Within r²SCAN+rVV10, tetragonal TlNd4Te3 [I4/mmm] (remark: 94% if the elements aren't told apart) is found to have a percentage area of the main crystallographic form in the equilibrium habit of 63 %.

a (110)-oriented cubic Ta3Al2N surface [P4_132] was studied in r²SCAN+rVV10, where its surface energy per unit area equals 2.6 J/m2.

Within r²SCAN, a (115)-oriented orthorhombic Y2NiInSn5 surface [Amm2] (spin-paired calculation) is found to have a surface energy per unit area of 0.8 J/m2.

Within r²SCAN+rVV10, SrPbO2 [P21/m] is found to have a formation energy of -2.1 eV atom⁻¹.

A neutral N vacancy defect (Vac_N) in tetragonal La3Ru2B2N3 [I4/mmm] was studied in r²SCAN, where its vacancy-induced change in total magnetic moment equals 1.08 μ_B.

Within r²SCAN, tetragonal HfGeSe [P4/nmm] is found to have a magnetization M of 0.0 μB/atom.

Within r²SCAN, orthorhombic Ca3Pd2Zn9 [Immm] is found to have a formation energy of -0.4 eV atom⁻¹.

monoclinic Tc3Sb4 [C2/m] was studied in r²SCAN, where its formation energy equals 0.0 eV atom⁻¹.

CaPtO3 [Cmcm] was studied in r²SCAN, where its crystal elongation from the Wulff construction equals 1.03, its degree of flatness of the equilibrium particle shape equals 1.214, its percentage area of the main crystallographic form in the equilibrium habit equals 45 %, its mean specific surface energy of the Wulff polyhedron equals 1.57 J/m2, its E_form (5 nm NP) equals -1.643 eV atom⁻¹ and its sphericity of the Wulff shape equals 0.89.

a (110)-oriented monoclinic Ti8Si surface [C2/m] was studied in GGA-PBEsol, where its surface energy per unit area equals 2.1 J/m2.

a (110)-oriented orthorhombic Hg3CdSe4 surface [Pmn2_1] was studied in r²SCAN+rVV10, where its surface energy per unit area equals 0.3 J/m2.

orthorhombic strontium dioxide [Pnma] was studied in G₀W₀@r²SCAN, where its bandgap calculated with G0W0 equals 5.86 eV.

tetragonal YFe2Si2 [I4/mmm] was studied in GGA-PBEsol, where its surface energy for the energetically favored orientation and termination equals 1.01 J/m2 and its WF of the most easily formed facet in its most stable termination equals 2.88 eV.

monoclinic tetrafluorobenzoquinone [P2_1/c] was studied in an optimally tuned hybrid, where its calculated bandgap equals 4.6 eV.

orthorhombic La2PdCu5 [Cmcm] was studied in r²SCAN, where its formation energy of the most stable exchange antisite pair equals 0.22 eV.

orthorhombic Na3SF [Pnma] was studied in HSE, where its calculated bandgap equals 3.7 eV.

Within r²SCAN, a (100)-oriented monoclinic CoRu3In surface [Cm] is found to have a DFT-r2SCAN adsorption energy of atomic hydrogen of -0.56 eV, a DFT-r2SCAN adsorption energy of atomic nitrogen of -0.62 eV and a hydrogen adsorption energy minus nitrogen adsorption energy with the r2SCAN meta-GGA functional of 0.061 eV.

Within r²SCAN, interstitial C in Cu7Ag [Pmmm] is found to have an interstitial carbon binding energy of -2.48 eV, a ΔV_rel(C_i) of 8.9 Å^3 and a C-induced change in net cell magnetic moment (one atom added) of 0.00 μ_B.

orthorhombic Nd3NSe3 [Pnma] was studied in r²SCAN+rVV10, where its volume per atom equals 25 Å3/atom.

hexagonal Sr4Pd5Zn3 [P-6m2] was studied in revTPSS, where its formation energy equals -0.4 eV atom⁻¹.

Within HSEsol, PbMg24Zn7Te32 [P-43m] is found to have a formation energy of -0.9 eV atom⁻¹.

hexagonal Ni2HfSi [P6_3/mmc] was studied in r²SCAN, where its volume per atom equals 13 Å3/atom.

orthorhombic Sc2ZrN3 [Immm] was studied in r²SCAN, where its crystal elongation from the Wulff construction equals 1.01, its degree of flatness of the equilibrium particle shape equals 1.001, its mean specific surface energy of the Wulff polyhedron equals 1.48 J/m2, its E_form (5 nm NP) equals -1.986 eV atom⁻¹ and its sphericity of the Wulff shape equals 0.81.

A neutral S vacancy defect (Vac_S) in rhombohedral Bi2CdS4 [R-3m] was studied in HSE06+D3, where its vacancy-induced change in total magnetic moment equals 0.00 μ_B.

Within r²SCAN+rVV10, tetragonal Cd2GeTe4 [I-4] is found to have a formation energy of -0.3 eV atom⁻¹.

tetradymite-type Bi2Te2Se was studied in evGW0, where its calculated bandgap equals 0.8 eV. Measurements on it find a band gap of 0.29 eV (maximum of Bi2Te3-Bi2Se3 alloy series, near this composition).

Within r²SCAN, NaSbSe2 [R-3m] is found to have a volume per atom of 26 Å3/atom.

Within the study of doping limits (r²SCAN+rVV10, against HSE06's band edges), tetragonal Cd3BeS4 [I-42m] is found to have an upper limit of the Fermi level under n-type doping, measured down from the CBM of -0.28 eV, a lowest Fermi level attainable by p-type doping, referenced to the VBM of 0.00 eV and a doping limit (lesser of n-type and p-type) of -0.28 eV.

A neutral Fe vacancy defect (Vac_Fe) in cubic Fe3Ir [Fm-3m] was studied in r²SCAN with the RPA's correction, where its RPA-corrected iron vacancy formation energy equals 1.83 eV.

Within r²SCAN+rVV10, tetragonal Sc2AgAl [P4/mmm] is found to have a magnetization M of 0.0 μB/atom.

InS [I4/mmm] was studied in r²SCAN, where its volume per atom equals 22 Å3/atom. Measurements on InS (Pnnm) find a volume of 23.29 Å³/atom (diffraction).

Within r²SCAN, cubic W2Mo [Fd-3m] is found to have a calculated bandgap of 0.0 eV.